DFT results

Crystal; Space group; System; measured; Functional; Remark; Result
Hf2VS6; R-3; sheet, 1 layer; -; HSE06+D3(BJ); doubtful: it includes the strain energy of another functional's geometry; E_form -1.4 eV atom⁻¹
K4ThO4; C2/m, No. 12; -; -; DFT (PBEsol); -; computed E_g^dir 1.617 eV
In3S4; Cmmm; -; In3S4 (Fd-3m): volume 22.02 Å³/atom (diffraction); PET-OMAD-S (machine-learned potential); -; average volume per atom 22 A^3/atom
Hf3Zr2S4Se6; Cm, No. 8; nanosheet, 2-layer slab; -; rVV10; doubtful; m_e* 0.39 m_0
MgSc3Ru2(110) slab; P4/mmm, No. 123; t_film = 9.1 Å; -; HISS; -; computed VBM–CBM gap 0.0 eV
ScZrPSe(11-20) slab; R3m, No. 160; t_film = 5.5 Å; -; r2SCAN meta-GGA; -; DOS within ~0.2 eV of E_F 0.553 states/eV per atom
Si4CGe3; P3m1, No. 156; -; -; MACE-MPA-0 (machine-learned potential); -; average volume per atom 19 A^3/atom
Y3Fe4Ga4; I-42m, No. 121; neutral Y monovacancy, supercell size: 33 atoms; -; HSE06 hybrid DFT; -; "DOS within ~0.4 eV of E_F 0.402 states/eV per atom; spin polarization near the Fermi level 1.42 %"